Calculated properties

Formula & Space group & System & Method & Remark & Volume [Å³ per atom] & experiment \\
\hline
magnesium metasilicate post-perovskite & - & -2% equibiaxial strain in (001) & HSE06 & - & 8 & unstrained MgSiO3 (Pbca): volume = 10.43 Å³/atom (diffraction) \\
Cr3Ir & Pm-3n & under 15 GPa & LDA & - & 11 & Cr3Ir (Pm-3n) at ambient pressure: volume = 12.85 Å³/atom (diffraction) \\
NaCuMnSe2 & Cm & -1.6% equibiaxial strain in (001) & r2SCAN & - & 20 & - \\
Mo2Cr2C3 & C2/m & uniaxial strain ε = +0.75% along [010] & SevenNet-l3i5 (machine-learned potential) & - & 11 & - \\
oxygen & I4/mmm & under 6 GPa & LDA & - & 9 & - \\
Hg5MgS3Se3 & P3m1 & - & N12 & - & 27 & - \\
AgZnNbO4 & I-4 & -0.75% biaxial strain in the (001) plane & PET-OMat-S+D3(BJ) (machine-learned potential) & - & 17 & - \\
CrVZrN3 & P3m1 & +0.75% biaxial strain in the (0001) plane & r2SCAN & doubtful & 10 & - \\